According to DFT-r2SCAN, CaLaNi in Cmcm has a density ρ of 4.46 g cm⁻³, a decomposition energy ΔEd (compound minus competing phases) of 1 meV per atom, a cohesive energy of 3.73 eV/atom and an electronic DOS g(EF) of 0.85 per eV per atom. According to vdW-DF3-opt2, PdSO3 in P21/m has a density ρ of 4.32 g cm⁻³ and a decomposition energy ΔEd (compound minus competing phases) of 80 meV per atom. At the diffusion Monte Carlo on cohesion (with LDA's fixed nodes, against r2SCAN) level, Ca4SeS3 in Pm-3m shows a ΔE_coh (DMC − DFT) of -0.17 eV/atom. According to DFT-r2SCAN, the (101) surface of Co3Ga2Sn2 in Immm has a surface energy σ of 1.0 J/m2. At the r2SCAN+U+rVV10 level, NaCu3F7 in C2/c shows a volume of 12 A^3/atom. Measurements on it find a volume of 12.06 Å³/atom (diffraction). According to PBEsol+DMFT at 600 K, CoPt3O6 in Cmmm has a relative DMFT spectral weight of the magnetic ions at the poorer gap edge (taken as 0 for no gap or a gap set by a wide band) of 0.00 %. At the derived from the RPA on formation and cohesion (on r2SCAN's orbitals) level, lead hexafluorosilicate in R-3m shows a RPA formation energy per F atom of -4.09 eV. According to diffusion Monte Carlo on cohesion (with LDA's fixed nodes, against r2SCAN), CaMg3(CO3)4 in R32 has a ΔE_coh (DMC − DFT) of -0.09 eV/atom.